Compound, Symmetry, Theory, Enthalpy of formation [eV per atom], observed
tetragonal iron(III) arsenate, I4₁md, r2SCAN, -1.40, "FeAsO4 (P21/c): formation enthalpy = -899 kJ/mol (298.15 K, calorimetry)"
orthorhombic lithium metagermanate, Cmc2₁, HSE06, -2.04, -